Calculated properties

With HSE06, we obtain for tetragonal GaBAs2 in P-4m2, No. 115 a computed smallest direct gap of 1.417 eV. Calculations on a sheet of Sb4SSeTe4 (-2% uniaxial strain along a shortest lattice vector) with r2SCAN yield a computed smallest direct gap of 0.982 eV. When GaTe0.5Se0.5 (alloy, monoclinic, C2/m) is measured, the band gap is 1.8 eV (nanostructure, photoluminescence). With HSE06+D3, we obtain for hexagonal Ga2TeSe in P6_3mc, No. 186 a computed smallest direct gap of 1.319 eV. When unstrained Nb2O5 (orthorhombic T-phase, Pbam) is measured, the band gap is 3.42 eV (powder, UV-vis spectroscopy). Calculations on Nb2O5 in Pmma (+1% biaxial strain in the (001) plane) with HSE06 yield a computed smallest direct gap of 3.325 eV. In the lab, Si (phase not stated) shows a smallest direct gap of 3.4 eV (4.2 K, at the Γ point). Calculations on 2H-silicon with PBE0 yield a computed smallest direct gap of 2.342 eV. Calculations on C12H8N2O4 in P-1 (at 4 GPa) with HSE06+D3 yield a computed smallest direct gap of 3.419 eV. Calculations on Ga2Se3S2 in Cm with HSE06+D3(BJ) yield a computed smallest direct gap of 2.105 eV. Calculations on triclinic C14H16N2Se6 in P-1, No. 2 (at 4 GPa) with LDA yield a computed smallest direct gap of 1.007 eV.